Calculated properties

OsNbLiSi (space group F-43m, no. 216) | SevenNet-l3i5+D3(BJ) (machine-learned potential) | bulk modulus 383 GPa
La2SeSHF (space group P3m1), 1 + 1 superlattice | r²SCAN | volume 19.8 Å³/atom
Cd4S3Se (space group I4/mmm) | r2SCAN+SOC | energy of formation -0.71 eV/atom
PtSnS2Se2 (space group P-3m1, no. 164), (0001) plane strained biaxially by +1% | rVV10 (remark: without LO-TO splitting) | top optical phonon 294 cm-1
NbHfSi (space group Ima2, no. 46) | GGA-PBEsol | elastic Debye temperature 445.9 K
FeAl (space group Imma), at 4 GPa | HSE (remark: doubtful: the cells may differ in a second way, such as a distortion that only some of them made, so their differences needn't come from the stated change) | volume 12.9 Å³/atom; vs experiment: FeAl (Pm-3m) at ambient pressure: volume 12.32 Å³/atom (diffraction)
Ir2CoNi (space group C2/m) | r²SCAN | lattice constant a 8.524 Å | lattice constant b 2.647 Å | lattice constant c 4.612 Å | density 16.28 g/cm³ | mean distance to the nearest neighbour 2.586 Å | β of the conventional cell 100.2 °
ZnBeSeTe (space group Pmm2, no. 25) | r²SCAN | lattice constant a 3.979 Å | lattice constant b 4.009 Å | lattice constant c 5.685 Å | density 5.145 g/cm³ | mean distance to the nearest neighbour 2.386 Å | shortest distance from Zn to its first shell of neighbours 2.464 Å
NiNbSi2 (space group P4/nmm, no. 129) | PET-OMat-S (machine-learned potential) | energy of formation -0.57 eV/atom
ReCaF6 (space group R-3, no. 148) | HSE | largest spin moment on one atom 1.812 μB
AgLi3Cs2Cl4I2 (space group P1, no. 1) | GGA-PBEsol | mean electronic relative permittivity 2.979 | long-wavelength refractive index (mean over directions) 1.726
AlAgAuY (space group F-43m, no. 216) | HSE | lowest optical phonon at the zone centre (negative if imaginary) 75.91 cm⁻¹
Sn2SrBaN4 (space group I-4, no. 82) | WC (remark: doubtful: it includes the strain energy of another functional's geometry) | energy of mixing from BaSnN2 and SrSnN2 in the I-42d structure 9.995 meV/atom
full-Heusler AlCo2Cr, (001) plane strained biaxially by +1% | r²SCAN | net moment 0.75 μB/atom; vs experiment: unstrained AlCo2Cr (Fm-3m): saturation moment per atom 0.388 μB
Al3La2Ge (space group P-6m2, no. 187), lattice fixed to that of Sr2Al3Ge | TASK | density of states within about 0.2 eV of the Fermi level 0.398 states/eV per atom
YBr3 (space group C2/m, no. 12) | SOGGA11-X | theoretical smallest direct gap 6.773 eV
AlSc2 (space group I4/mmm, no. 139) | DFT-LDA | volume 19.9 Å³/atom
ZrAl2O5 (space group Cmcm, no. 63), (001) plane strained biaxially by +0.5% | rigid-ion Morse (force field) | volume 11.3 Å³/atom
HfAg2LiNaS4 (space group P-42m, no. 111), (001) plane strained biaxially by +2% | DFT-LDA | theoretical band gap 1.53 eV
chalcopyrite SnZnN2 (space group I-42d, no. 122), (001)-plane biaxial strain: +1%, cell clamped out of plane | HSE (remark: without LO-TO splitting) | top optical phonon 672 cm-1
NbBiCa2O6 (space group R-3, no. 148) | GGA-PBEsol | lowest optical phonon at the zone centre (negative if imaginary) 73.29 cm⁻¹ | mean electronic relative permittivity 5.958 | long-wavelength refractive index (mean over directions) 2.441 | birefringence (extraordinary less ordinary index) -0.015
Ta3NbPd4 (space group I4/mmm) | SevenNet-0 (machine-learned potential) | bulk modulus 198 GPa
Cu2SiS3 (space group Cmc21, no. 36), (001) plane strained biaxially by -1% | HSE | longest distance from Si to its first shell of neighbours 2.244 Å | strain normal to the (001) plane 0.571 %
Zn2Mg2SSe3 (space group P3m1, no. 156) | HSE | theoretical smallest direct gap 2.646 eV
AcLuSe3 (space group Cmcm) | HISS | lowest optical phonon at the zone centre (negative if imaginary) 48.89 cm⁻¹
Sn4GeTe5 (space group I4, no. 79) | HISS | theoretical smallest direct gap 0.865 eV | hole mass (harmonic mean over directions) 0.112 m_e
SnInSb (space group P63mc, no. 186) | PET-OMAD-S (machine-learned potential) | elastic constant C44 29.12 GPa | Poisson's ratio (Hill average) 0.315 | longitudinal speed of sound in a polycrystal 2.881 km/s | transverse speed of sound in a polycrystal 1.497 km/s | elastic Debye temperature 162.4 K
Mn3SnGe2 (space group P6/mmm) | SevenNet-l3i5 (machine-learned potential) | shear modulus (Hill average) 57.29 GPa | Young's modulus (Hill average) 139.1 GPa | elastic constant C11 139.0 GPa | elastic constant C12 27.37 GPa | elastic constant C13 54.54 GPa | elastic constant C33 203.2 GPa
Al2PAs (space group R3m, no. 160) | DFT-LDA | mean electron mass 0.32 m_e
In3P2As (space group Imm2) | r²SCAN | bulk modulus 64 GPa
Lu2Ba2O5 (space group P4/mmm, no. 123) | r2SCAN+SOC | volume 17.1 Å³/atom
Sc4SbAs3 (space group Pm-3m, no. 221) | GGA-PBEsol | volume 21.1 Å³/atom